DFT results

## tetragonal Co₂Al₂Si (#116)
r2SCAN results
volume: 12.4 Å³/atom

## monoclinic lithium disilicate (Li₂Si₂O₅) (#15)
r2SCAN results
volume: 10.9 Å³/atom
lab value: Li2Si2O5 (Ccc2): volume 11.23 Å³/atom (293 K, diffraction)

## rhombohedral YNb₄N₅ (#166)
PBE results
volume: 11.3 Å³/atom

## rhombohedral LiCaCuF₆ (#148)
r2SCAN results
volume: 12.3 Å³/atom

## ZrTe3I2O18 (P-3)
r2SCAN results
volume: 11.9 Å³/atom

## CdI2-type manganese dioxide
r2SCAN+U+rVV10 results
volume: 10.5 Å³/atom
lab value: MnO2 (P42/mnm): volume 9.21 Å³/atom (diffraction)

## rhombohedral cesium hexafluorotantalate (CsTaF₆) (#148)
r2SCAN results
volume: 18.1 Å³/atom

## hexagonal Hf₅Ag₃B (#193)
r2SCAN+rVV10 results
volume: 18.2 Å³/atom

## tetragonal Rb₂MgSnSe₄ (#121)
r2SCAN+rVV10 results
volume: 29.5 Å³/atom

## orthorhombic KSiF₅·H₂O (#67)
r2SCAN+rVV10 results
volume: 11.4 Å³/atom

## hexagonal SrCdIn (#194)
r2SCAN results
volume: 29.6 Å³/atom

## monoclinic K₂CoS₃ (#12)
r2SCAN results
volume: 26.7 Å³/atom